DFT results

According to OFR2, hcp Ir [P63/mmc] (+1.2% biaxial strain in the (11-20) plane) has a volume of 14.4 A^3/atom. When unstrained Ir (Fm-3m) is measured, the volume is 14.15 Å³/atom (diffraction).
At the DFT-HSE06 level, NaHf2N3 [P-3m1, trigonal] ((0001) plane strained biaxially by +0.5%) shows a lattice strain Δd/d0 of the (0001) planes of -0.167 %.
According to DFT-HSE06, La6SbAs2Te3 [C2/m, monoclinic] has a formation energy from the elements of -1.78 eV per atom.
According to HISS, MgCdZn2Te4 [P-42m, tetragonal] has a calculated Eg of 2.50 eV.